Calculated properties

Calculations on 2H-tungsten diselenide with DFT (r2SCAN) yield a lattice parameter along the a axis of 3.314 Å and a unit-cell edge length c of 13.721 Å. Measurements on it find a = 3.286 Å (synchrotron powder XRD).
With rVV10, we obtain for Th2Se5 in Pbcn a formation energy per atom of -1.5 eV atom⁻¹.
With DFT (PBEsol), we obtain for rock-salt lithium hydride a lattice parameter along the a axis of 3.981 Å. As measured, it has a = 4.083 Å (fcc).
Calculations on orthorhombic perovskite NaOsO3 with r²SCAN+D3 (remark: in its own antiferromagnetic order) yield a total magnetic moment per atom of 0.0 μ_B/atom.
Calculations on LaRu4Sb12 in Im-3 with SCAN yield a bulk modulus B of 108 GPa. As measured, it has a bulk modulus of 98 GPa.
Calculations on rock-salt lead sulfide with r²SCAN0 yield a characteristic Debye temperature Θ of 237 K. As measured, it has a Debye temperature of 225 K (cubic NaCl, calorimetric, 3-D Debye fit to heat capacity, 50 K to room temperature).
With SCAN, we obtain for dysprosium vanadate in I41/amd a c33 of 330 GPa, a c44 of 48.3 GPa and a c66 of 18.4 GPa. In experiments on it, the C66 is 15 GPa.
With r²SCAN0, we obtain for rock-salt sodium fluoride in Fm-3m a TO phonon wavenumber at the Brillouin zone centre of 267 1/cm. When it is measured, the zone-centre TO phonon is 246 cm⁻¹ (far-infrared spectroscopy).